Simulation summary

ordered Cd0.5Hg0.5Se in P-4m2, (001) biaxial strain, ε = +1%
functional: r2SCAN
strain energy: 0.639 meV atom⁻¹
average in-plane stress (tensile positive): 0.384 GPa

scandium sesquioxide in R-3c
functional: CHGNet 0.3.0 (machine-learned potential)
volume: 11.9 A^3/atom
observed: Sc2O3 (Ia-3): volume 11.89 Å³/atom (296 K, diffraction)

FeNi3 in C2/m
functional: revPBE
density of electronic states g(E) within roughly 0.2 eV on either side of the Fermi level: 1.245 states/eV per atom
mean carrier speed at the Fermi energy: 2.506 10⁵ m/s
spin polarization ratio near the Fermi energy: -74.17 %
maximum local spin moment: 2.854 μ_B
observed: FeNi3 (Cu3Au type, Pm-3m): ordered moment 2.97 μB (for Fe, ordered, neutron diffraction)

NaCl-type thallium monoiodide
functional: PBE
calculated band gap: 2.21 eV
observed: TlI (Cmcm): band gap 2.79 eV

ordered CsCl0.5Br0.5 in P4mm
functional: PET-OMAD-S (machine-learned potential)
K0: 17 GPa

wurtzite zinc monosulfide in P63mc, (0001) biaxial strain, ε = -1%
functional: GW (G0W0 from PBE)
calculated band gap: 3.24 eV
observed: unstrained ZnS (2H, P63mc): band gap 3.91 eV (2 K, gap at Gamma)

tungsten(VI) sulfide in P4/mbm
functional: PBE+D3(BJ)
enthalpy of formation: -0.20 eV per atom

Cu5Mg3S7Se in P3m1
functional: PBEsol
crystallographic density Dx: 3.733 g cm⁻³
average nearest-neighbor distance ⟨dNN⟩: 2.288 Å
cell length a: 3.773 Å
lattice constant c: 25.04 Å
average nearest-neighbor distance at the 4-coordinate Cu site: 2.284 Å

NiSi4Ti in F222
functional: PBE
enthalpy of formation: -0.20 eV per atom

β-tin Si in I41/amd
functional: r2SCAN
minimum optical phonon frequency ω_min at the Γ point (imaginary modes negative): 131.6 1/cm

HgPbSSe in R3m
functional: PBEsol
calculated band gap: 0.43 eV

KLaO6Ru2 in P4/mmm, sheared by +4.5% between the [100] and [001] axes
functional: PBE
remark: doubtful
net magnetization: 0.10 μB per atom